According to HSEsol, CsSnI3 [Pnma] (remark: it relaxed far from the starting structure) has a lattice constant a of 8.764 Å, a lattice constant b of 12.236 Å and a lattice constant c of 8.427 Å. As measured, CsSnI3 (Pnma) has a = 10.35, b = 4.763, c = 17.684 Å (300 K, X-ray diffraction, on the paper's own axes).

At the LDA level, Ba2TbNbO6 [I4/m] shows a lattice constant a of 5.871 Å and a lattice constant c of 8.423 Å. In the lab, it shows a = 5.984, c = 8.482 Å (diffraction).

According to SCAN, atokite (Pd3Sn) has a lattice constant a of 3.987 Å. As measured, it has a = 3.967 Å (diffraction).

According to revPBE+D3, C15 ScAl2 [Fd-3m] has a lattice constant a of 7.447 Å. As measured, it has a = 7.579 Å (MgCu2 type).

According to BEEF-vdW, senarmontite (Sb2O3) has a lattice constant a of 11.766 Å. Experiment gives Sb2O3 (Fd-3m) a = 11.16 Å (D6_1 (cubic), diffraction).

According to r²SCAN+D3, scheelite-type ZrGeO4 has a lattice constant a of 4.863 Å and a lattice constant c of 10.557 Å. In experiments on it, a = 4.871, c = 10.57 Å (scheelite).

According to r²SCANh, β-NbPt3 has a lattice constant a of 4.879 Å, a lattice constant b of 5.554 Å, a lattice constant c of 9.320 Å and a cell angle β of 100.71 degrees. Experiment gives it b = 5.537 Å (on the paper's own axes).

According to HSEsol, YAu3 [Pmmn] has a lattice constant a of 4.992 Å, a lattice constant b of 6.019 Å and a lattice constant c of 5.092 Å.

According to PBE, LiZnN [F-43m, no. 216] has a lattice constant a of 4.921 Å. Experimentally, it has a = 4.89 Å (C1 type, ordered).

At the vdW-DF-cx level, bcc W shows a lattice constant a of 3.156 Å. As measured, it has a = 3.165 Å (bcc, 298 K).

According to HSEsol, hexagonal Laves phase YOs2 has a lattice constant a of 5.194 Å and a lattice constant c of 8.911 Å. When it is measured, a = 5.307, c = 8.786 Å (MgZn2 type (C14)).

According to r²SCAN+D4, vacancy-ordered double perovskite Cs2TeBr6 [Fm-3m, no. 225] has a lattice constant a of 10.973 Å. When it is measured, a = 10.916 Å (single crystal, 293 K, single-crystal X-ray diffraction).

According to r²SCAN-L, TaCl5 [C2/m, no. 12] has a lattice constant a of 18.716 Å, a lattice constant b of 17.999 Å, a lattice constant c of 5.968 Å and a cell angle β of 90.59 degrees.

At the HSE06 level, B19 TiPd [Pmma] shows a lattice constant a of 4.522 Å, a lattice constant b of 2.827 Å and a lattice constant c of 4.867 Å. As measured, it has a = 4.55 Å (powder, X-ray diffraction, on the paper's own axes).

At the revPBE+D3 level, CsCl-type PdAl shows a lattice constant a of 3.017 Å. In experiments on it, a = 3.05 Å (CsCl type).

At the revPBE level, GdPd [Cmcm, no. 63] shows a lattice constant a of 3.835 Å, a lattice constant b of 10.818 Å and a lattice constant c of 4.596 Å. As measured, GdPd (Cmcm) has a = 3.736, b = 10.55, c = 4.548 Å (diffraction, on the paper's own axes).

At the revPBE+D3 level, Pb2V2O5(SeO3)2 [P-1, no. 2] (remark: D3 may have made this false) shows a lattice constant a of 6.920 Å, a lattice constant b of 7.274 Å, a lattice constant c of 9.983 Å, a cell angle α of 96.55 degrees, a cell angle β of 92.39 degrees and a cell angle γ of 95.11 degrees.

At the PBE0 level, fluorite-type PbF2 shows a lattice constant a of 5.950 Å. Experiment gives it a = 5.94 Å (β, fluorite).

At the SCAN level, rutile SnO2 [P42/mnm, no. 136] shows a lattice constant a of 4.756 Å and a lattice constant c of 3.198 Å. As measured, it has a = 4.74, c = 3.19 Å (rutile).

According to PBE0, cubic AlSb has a lattice constant a of 6.168 Å. When AlSb (F-43m) is measured, a = 6.135 Å (zinc blende).

According to revPBE+D3, alpha-ThSi2-type LaSi2 has a lattice constant a of 4.231 Å and a lattice constant c of 13.746 Å. When LaSi2 (I41/amd) is measured, a = 4.3, c = 13.84 Å.

At the PBEsol level, ReB4 [P63/mmc, no. 194] shows a lattice constant a of 2.915 Å and a lattice constant c of 10.783 Å. When it is measured, a = 2.93, c = 10.815 Å (hexagonal, puckered boron layers linked by B2 dumbbells, 300 K, synchrotron powder XRD).

According to vdW-DF-cx, AlOCl [Pmmn, no. 59] has a lattice constant a of 3.151 Å, a lattice constant b of 3.641 Å and a lattice constant c of 7.932 Å. Experimentally, AlOCl (Pmmn) has a = 3.61, b = 3.62, c = 7.67 Å (diffraction, on the paper's own axes).

At the revTPSS level, AgBiP2S6 [P-1] (remark: it relaxed far from the starting structure) shows a lattice constant a of 6.418 Å, a lattice constant b of 7.366 Å, a lattice constant c of 9.798 Å, a cell angle α of 94.88 degrees, a cell angle β of 89.65 degrees and a cell angle γ of 97.10 degrees. Experiment gives AgBiP2S6 (P-1) a = 6.383, b = 7.144, c = 9.537 Å (single crystal, 298 K, single-crystal X-ray diffraction, on the paper's own axes).